1. MgLa2ZrO6 in R-3: DFT-LDA ΔH_f -3.57 eV atom⁻¹
2. GdYIr3Ga in R3m: GGA-PBEsol speed of sound (shear waves, polycrystal) 2.186 km s⁻¹, Debye temperature derived from elastic moduli 280.8 K
3. TaV2C in P63/mmc: OFR2 electronic DOS in a window of about ±0.2 eV centered on the Fermi energy 1.045 states/eV per atom
4. TaAl in P-6m2: r²SCAN electronic DOS in a window of about ±0.2 eV centered on the Fermi energy 0.431 states/eV per atom, mean Fermi velocity ⟨v_F⟩ 6.351 10⁵ m/s, Drude plasma energy ħω_p averaged over directions 5.534 eV, intraband plasma energy for polarisation parallel to the basal plane 6.350 eV, unscreened plasma frequency along c 3.348 eV, directionally averaged resistivity–mean free path product 11.46 10⁻¹⁶ Ω m²
5. Zn5S3SeTe in R3m, +3% biaxial strain in the (10-10) plane, other dimensions held: r²SCAN (remark: without LO-TO splitting) top zone-centre optical mode 309 cm^-1
6. Ge3Si2 in I41/amd: GGA-PBEsol (remark: without LO-TO splitting) top zone-centre optical mode 466 cm^-1
7. Zr2Ga in I4/mcm: HISS+SOC volume per atom 20.4 A^3/atom [experiment: volume = 20.39 Å³/atom (diffraction)]
8. black orthorhombic cesium lead iodide, ε_biax = +0.5% in the (001) plane: GGA-PBEsol (remark: without LO-TO splitting) top zone-centre optical mode 115 cm^-1